Computed values

CaPPd$_2$Si in I4mm, tetragonal, +0.5% uniaxial strain along [100]; MS0; DOS near E$_F$ (about ±0.2 eV): 0.415 states/eV per atom
Cu$_2$Ru$_3$Ti$_2$W in P4mm, tetragonal; SevenNet-0 (machine-learned potential); compression modulus: 212 GPa
O$_6$Sn$_2$Ti in P-31m, trigonal, on the lattice of ZrSn2O6; DFT-r2SCAN; computed smallest direct gap: 2.597 eV
Ni8AgAu3 in P-6m2; HLE17; DOS near E$_F$ (about ±0.4 eV): 1.338 states/eV per atom; degree of spin polarisation around E$_F$: -71.42 %; maximum spin magnetic moment on a single atom: 0.465 μB
CoNi$_3$Se$_4$ in P-43m, cubic; BLYP (remark: doubtful: it includes the strain energy of another functional's geometry); formation energy: -0.08 eV atom⁻¹
hexagonal La2O3 in P-3m1, +3.6% shear strain between [0001] and [1-100]; WC; computed energy band gap: 3.76 eV [experiment: unstrained La2O3 (P-3m1): band gap 5.4 eV (single crystal, optical absorption edge)]
LaTaN2O in Fmmm, +0.75% biaxial strain in the (001) plane; TASK; computed energy band gap: 1.31 eV [experiment: unstrained LaTaN2O (alloy, C2/m): band gap 1.9 eV (optical measurement)]
BiCl$_6$Na in R-3m, rhombohedral; DFT-PBEsol; computed smallest direct gap: 0.441 eV
ordered In$_{0.5}$Ga$_{0.5}$P$_{0.5}$As$_{0.5}$ in Pmm2, orthorhombic, +0.8% biaxial strain in the (001) plane; DFT-PBEsol; cell volume per atom: 24.1 Å³/atom
Sr4ZnCdSi4O2S12 in P-4, +1% uniaxial strain along [100]; RS-DDH; computed energy band gap: 5.00 eV
Co$_3$Cu$_4$Fe$_3$ in P3m1, trigonal; MACE-MPA-0 (machine-learned potential); compression modulus: 130 GPa
C$_2$GaNb$_3$ in P6$_3$/mmc, hexagonal; DFT-r2SCAN; cell volume per atom: 13.3 Å³/atom